First-principles data

LAK gives Li4SnSiAs4 [Amm2] (on the lattice of Li4SnSiP4) a theoretical energy gap of 0.00 eV.
DFT-PBE predicts that GeO2 [C2/c] has a theoretical energy gap of 3.38 eV. As measured, GeO2 (rutile, P42/mnm) has a band gap of 4.68 eV (10 K, optical absorption).
DFT-PBE gives Zn2AsBr [P3m1] a theoretical energy gap of 0.00 eV.
DFT-PBEsol predicts that orthorhombic AlScYN3 [Imm2] (at 8 GPa) has a theoretical energy gap of 0.40 eV.
RPBE predicts that cubic MnTe [Fm-3m] (biaxial ε_∥ = +1%, (111) plane) (remark: not the ground state) has a theoretical energy gap of 0.00 eV. In the lab, unstrained MnTe (NiAs type, P63/mmc) shows a band gap of 1.3 eV (bulk crystal).
hybrid DFT (HSE06) predicts that MgZnO2 [Pmn21] has a theoretical energy gap of 3.46 eV. As measured, Mg0.5Zn0.5O (alloy) has a band gap of 4.5 eV (film).
hybrid DFT (HSE06) predicts that half-Heusler NiHfSi (biaxial ε_∥ = -2.25%, (001) plane) has a theoretical energy gap of 0.78 eV.
DFT (r2SCAN) gives cubic InIrP [F-43m] a theoretical energy gap of 0.00 eV.
DFT-PBE predicts that monoclinic Fe3CoB4 [Pm] (biaxial ε_∥ = -3.6%, (010) plane) has a theoretical energy gap of 0.00 eV.
HSE06@PBE predicts that trigonal GaIn3P4 [P3m1] (uniaxially strained by +2% along [1-100]) has a theoretical energy gap of 0.96 eV. Experimentally, In0.75Ga0.25P (P63mc) has a band gap of 1.6 eV (nanostructure, 10 K, photoluminescence assigned to band-to-band emission).
DFT (r2SCAN) gives monoclinic MoWO6 [P21] a theoretical energy gap of 1.56 eV.
GW (G₀W₀@PBE) predicts that trigonal ZnCd2SeTe2 [P3m1] has a theoretical energy gap of 0.96 eV.